Computed values

PBEsol predicts that Pb6CdSTe6 in R3m, rhombohedral has a calculated band-gap energy of 0.45 eV.
PBEsol predicts that ScHfNO2 in I2_12_12_1, orthorhombic has an effective mass of electrons of 0.60 mₑ.
r2SCAN gives BaPbTeO6 in P312, trigonal a bulk elastic modulus of 85 GPa.
r2SCAN predicts that Ta4Mo3 in I4/mmm, tetragonal (uniaxially strained by +1% along [100]) has an average volume per atom of 16.9 Å3/atom.
PET-OMat-S (machine-learned potential) gives Sc2Mn4SiGeC2 in Amm2, orthorhombic (remark: without LO-TO splitting) a highest-frequency Γ mode without LO–TO splitting of 804 cm⁻¹.
r2SCAN gives scandium monophosphide in P6_3/mmc, hexagonal (initially NiAs-type) an enthalpy of formation of -1.58 eV/atom. In the lab, ScP (Fm-3m) shows a formation enthalpy of -343 kJ/mol (298 K, Knudsen effusion at 1767-2209 K).
PBEsol predicts that ZrRuIr2 in P4/mmm, tetragonal has a single-crystal elastic constant C13 of 224.2 GPa, a single-crystal elastic constant C33 of 412.9 GPa, a single-crystal elastic constant C44 of 194.0 GPa, a ν_VRH of 0.287, a speed of sound (longitudinal, polycrystalline) of 5.457 km s⁻¹ and a speed of sound (shear waves, polycrystal) of 2.982 km s⁻¹.
r2SCAN predicts that TiFe5 in F-43m, cubic (remark: doubtful) has an enthalpy of formation of -0.11 eV/atom.
r²SCAN+D3(BJ) predicts that TaPtS4 in P2/m has an electronic density of states near the Fermi level (within about 0.2 eV) of 0.529 states/eV per atom.
PBEsol predicts that CuAg5 in Cmmm, orthorhombic (+1.5% isotropic strain within the (001) plane) has an energy relative to the unstrained structure of 1.540 meV atom⁻¹ and a ⟨σ_∥⟩ (tension positive) of 0.851 GPa.
r2SCAN gives Cu2MnHfS4 in Fmm2 a bulk elastic modulus of 75 GPa.
r2SCAN gives IrPb2 in Fm-3m, cubic an average volume per atom of 24.4 Å3/atom.
HSE06 gives MgSc2GeN4 in I-42m, tetragonal (uniaxially strained by -0.5% along [100]) an average volume per atom of 13.2 Å3/atom.
PET-MAD-S 1.6 (machine-learned potential) predicts that SrGeBr6 in R-3m, rhombohedral has a single-crystal elastic constant C11 of 8.57 GPa, a single-crystal elastic constant C12 of 3.73 GPa, a single-crystal elastic constant C13 of 9.08 GPa, a single-crystal elastic constant C33 of 53.33 GPa and a single-crystal elastic constant C44 of 6.08 GPa.
HSE03 predicts that alpha-elemental mercury has an electronic density of states near the Fermi level (within about 0.2 eV) of 0.292 states/eV per atom, a single-crystal elastic constant C11 of 29.60 GPa, a single-crystal elastic constant C12 of 19.49 GPa, a single-crystal elastic constant C13 of 20.72 GPa, a single-crystal elastic constant C33 of 16.94 GPa and a single-crystal elastic constant C44 of 9.56 GPa. Experiment gives it a C11 of 36 GPa (rhombohedral, single crystal, 83 K, adiabatic), a C12 of 28.9 GPa (rhombohedral, single crystal, 83 K, adiabatic), a C13 of 30.3 GPa (rhombohedral, single crystal, 83 K, adiabatic), a C33 of 50.5 GPa (rhombohedral, single crystal, 83 K) and a C44 of 12.9 GPa (rhombohedral, single crystal, 83 K).
PET-OMAD-S (machine-learned potential) predicts that Hf3NbCN2 in Imm2 has a shear modulus (VRH average) of 124.3 GPa, a Young's modulus (Voigt–Reuss–Hill average) of 312.5 GPa, a ν_VRH of 0.257, a speed of sound (longitudinal, polycrystalline) of 5.562 km s⁻¹, a speed of sound (shear waves, polycrystal) of 3.181 km s⁻¹ and a Debye temperature Θ_D from the average sound velocity of 448.6 K.
HSE06 gives In2SnP in P63/mmc a calculated band-gap energy of 0.00 eV.
SCAN+rVV10 gives In2PBi in I-42d (remark: doubtful: it includes the strain energy of another functional's geometry) an enthalpy of formation of -0.14 eV/atom.
PBEsol predicts that HfScCu2Si2 in P2_1/m, monoclinic (+1.2% isotropic strain within the (100) plane) has an electronic density of states near the Fermi level (within about 0.4 eV) of 0.450 states/eV per atom, an energy relative to the unstrained structure of 3.846 meV atom⁻¹ and a ⟨σ_∥⟩ (tension positive) of 3.417 GPa.
rMS-RPBEl predicts that L12 TiPt3 (uniaxially strained by -1% along [001]) has an average volume per atom of 14.9 Å3/atom. Experiment gives unstrained TiPt3 (Pm-3m) a volume of 14.80 Å³/atom (diffraction).
LDA gives In3BP2As2 in Cmm2 (remark: doubtful: the gap is so narrow that the bands may be inverted) an effective mass of electrons of 0.25 mₑ.
HSE06 predicts that CaAuCd3 in I4mm has an enthalpy of formation of -0.34 eV/atom.
r2SCAN gives Pt7Ge in Fm-3m a unit-cell parameter a of 7.881 Å, a theoretical density of 19.51 g/cc and an avg. NN distance r_NN of 2.786 Å.
PBEsol gives PtAgRu6 in P2/m, monoclinic an average volume per atom of 13.9 Å3/atom.
r2SCAN predicts that PtPd3Ge2Si2 in P4mm (remark: doubtful: it includes the strain energy of another functional's geometry) has an enthalpy of formation of -0.44 eV/atom.
HSE06 gives Cd2Be2SeTe3 in P3m1, trigonal a calculated band-gap energy of 1.54 eV.
rSCAN predicts that MoAg in R-3m has an electronic density of states near the Fermi level (within about 0.2 eV) of 0.741 states/eV per atom and a mean Fermi velocity ⟨v_F⟩ of 6.158 10⁵ m/s.
OFR2 predicts that ZrTaCSn in P3m1, trigonal has an electronic density of states near the Fermi level (within about 0.4 eV) of 0.448 states/eV per atom.
PET-MAD-S 1.6 (machine-learned potential) predicts that RbK2Cu3As2 in R-3m, rhombohedral (remark: without LO-TO splitting) has a highest-frequency Γ mode without LO–TO splitting of 282 cm⁻¹.
PBEsol predicts that Ca4As2HBr in R3m, rhombohedral (R3m configuration, 30% heteroatomic pairs) (remark: doubtful: the cell's symmetry or starting geometry may have kept it from a lower structure) has an enthalpy of formation of -1.11 eV/atom.
RPA@r²SCAN gives CdGeO3 in R-3c an enthalpy of formation of -1.59 eV/atom.
PBEsol predicts that Cu2CdHfSe2Te2 in Fmm2, orthorhombic (cell parameters taken from Cu2CdTiSe2Te2) (remark: doubtful) has a hole eff. mass (directional harmonic avg.) of 0.481 mₑ.